First-principles data

Within PET-MAD-S 1.6 (machine-learned potential), ZrNbN2 (Fd-3m) is found to have a G$_{VRH}$ of 102.1 GPa, a Hill-averaged Young's modulus of 266.9 GPa, a max. Γ phonon freq. (computed cell) of 497.4 1/cm, an energy difference ΔE with respect to the P4/mmm ordered configuration of -22.48 meV per atom, a ν$_{VRH}$ of 0.307 and a v$_{L}$ (polycrystal) of 6.909 km s⁻¹. Within PET-OMat-S (machine-learned potential), MoIrSi (F-43m) is found to have a G$_{VRH}$ of 64.64 GPa, a Hill-averaged Young's modulus of 176.9 GPa, an elastic stiffness constant C$_{11}$ of 284.7 GPa, an elastic stiffness constant C$_{12}$ of 193.0 GPa, an elastic stiffness constant C$_{44}$ of 81.34 GPa and a ν$_{VRH}$ of 0.368. sphalerite-type CdSe was studied in SevenNet-l3i5 (machine-learned potential), where its G$_{VRH}$ equals 13.74 GPa, its Hill-averaged Young's modulus equals 37.39 GPa, its elastic stiffness constant C$_{11}$ equals 55.41 GPa, its elastic stiffness constant C$_{12}$ equals 39.18 GPa, its elastic stiffness constant C$_{44}$ equals 19.56 GPa and its ν$_{VRH}$ equals 0.360. In the lab, CdSe (F-43m) shows a Young's modulus of 53 GPa (film, on GaSb (211)B substrate, nanoindentation). In the lab, CdSe (P63mc) shows a shear modulus of 15.29 GPa (polycrystal, 295 K, from pulse-echo speeds of sound) and a Poisson's ratio of 0.38 (polycrystal, 295 K, from pulse-echo speeds of sound). half-Heusler TiPtGe (F$\bar{4}$3m, no. 216) was studied in PBE, where its G$_{VRH}$ equals 59.23 GPa, its Hill-averaged Young's modulus equals 157.3 GPa, its elastic stiffness constant C$_{11}$ equals 203.6 GPa, its elastic stiffness constant C$_{12}$ equals 126.7 GPa and its elastic stiffness constant C$_{44}$ equals 79.17 GPa.